Formula  Symmetry  System  Functional  Remark  Result  experimental value
SrYAgSe₃  C2/m  -  PBEsol  -  directionally averaged hole effective mass (harmonic mean) 0.294 m_0; Voigt–Reuss–Hill shear modulus 27.01 GPa; Young's modulus (Voigt–Reuss–Hill average) 69.70 GPa; ν_VRH 0.290; aggregate compressional wave velocity V_P 3.990 km/s; transverse acoustic velocity v_T in polycrystalline form 2.169 km/s  -
Zr₂SnS₂Se₄  P3m1  +2.4% uniaxial strain along [11-20]  r2SCAN+D3(BJ)  without LO-TO splitting  maximum zone-center phonon frequency (no LO-TO splitting) 321 1/cm  -
Li₂PdSb  F4̄3m  -  r²SCAN  -  computed band gap E_g 0.00 eV  -
ScPO₄  P2/c  -  r²SCAN  -  mean atomic volume 9.3 A^3/atom  ScPO4 (I41/amd): volume = 10.43 Å³/atom (diffraction)
HfZr₅Al₃N₃  Cm  -  r2SCAN+rVV10+SOC  -  formation energy per atom -1.22 eV per atom  -
Ga3C  R-3m  -  PBEsol  -  average DOS within approximately ±0.2 eV of the Fermi level 0.336 states/eV per atom; mean magnitude of the group velocity on the Fermi surface 8.499 10⁵ m/s; orientationally averaged unscreened plasma frequency 7.369 eV; free-carrier plasma energy in the ab plane 7.202 eV; intraband plasma energy for polarisation parallel to the c axis 7.694 eV; direction-averaged ρλ 9.225 10⁻¹⁶ Ω m²  -
GaAl₅P₅As  Cm  at 3 GPa  r²SCAN  -  mean atomic volume 20.2 A^3/atom  -
Ag₂SiS₃  Cc  -1% uniaxial strain along [010]  HSE06  -  computed band gap E_g 2.48 eV  -
Zr₄ZnGa  I422  -  TM  -  average DOS within approximately ±0.2 eV of the Fermi level 0.890 states/eV per atom  -
V₃SnN  Pm3̄m  -  PET-MAD-S 1.6 (machine-learned potential)  -  formation energy per atom -0.63 eV per atom  -
Fr₂KIBr₂  C2/m  -  r²SCAN  -  mean atomic volume 49.4 A^3/atom  -
CuAg₃In₂  P2/m  -  HSE06  -  softest optical mode frequency at q = 0 (negative if unstable) 63.02 1/cm  -
CsLaTe₂  P6₃/mmc  -  DD-r2SCANH  -  computed band gap E_g 2.77 eV  -
ZnCd₂Se₃  P3m1  -  HSE06  -  a 4.233 Å; unit cell dimension c 20.88 Å; theoretical density 5.403 g/cm^3; mean nearest-neighbor separation 2.562 Å; shortest Cd–neighbor distance in the first coordination shell 2.629 Å; longest Cd bond length in the first coordination shell 2.655 Å  -
ZrW₂Si₆  C222  -  MS1  doubtful: the average over energy may be far from the value at the Fermi level itself, and can even change the other way  average DOS within approximately ±0.2 eV of the Fermi level 0.234 states/eV per atom  -
AlB₄N₅  I4̄m2  -1.5% biaxial strain in the (001) plane  TPSS  -  computed band gap E_g 3.11 eV  -
KPt2Se3  R-3m  -  PBEsol  doubtful  static dielectric constant κ 12.8  -
wurtzite BP  P6₃mc  -2.4% uniaxial strain along [0001]  r²SCAN  -  a 3.194 Å; unit cell dimension c 5.169 Å; theoretical density 3.038 g/cm^3; mean nearest-neighbor separation 1.944 Å; shortest B–neighbor distance in the first coordination shell 1.944 Å; longest B bond length in the first coordination shell 1.952 Å  unstrained BP (sphalerite, F-43m): density = 2.89 g/cm³ (300 K, pycnometry)
MnGeF6  P-1  -  PBEsol+DMFT  -  maximum long-time d-shell magnetic moment in the paramagnetic phase 4.913 Bohr magnetons; largest instantaneous d-electron local moment 4.922 Bohr magnetons  -
Li₂PtO₃  C2/m  -  PBEsol  -  elastic-constant Debye temperature T_D 408.7 K  -
Cs₄Cu₄Te₃Se  Cm  -  HSE06  -  computed band gap E_g 2.56 eV  -
Ba8Ni3Pt  R-3m  -  PBEsol  -  transverse acoustic velocity v_T in polycrystalline form 1.169 km/s; elastic-constant Debye temperature T_D 113.2 K  -
GaAl₃P₃As  Amm2  -  r2SCAN+SOC  -  mean atomic volume 21.1 A^3/atom  -
TaVGe  P4/nmm  -  PBEsol+DMFT  -  maximum long-time d-shell magnetic moment in the paramagnetic phase 0.128 Bohr magnetons; largest instantaneous d-electron local moment 1.805 Bohr magnetons; ratio of the quasiparticle effective mass to the band mass 1.125  -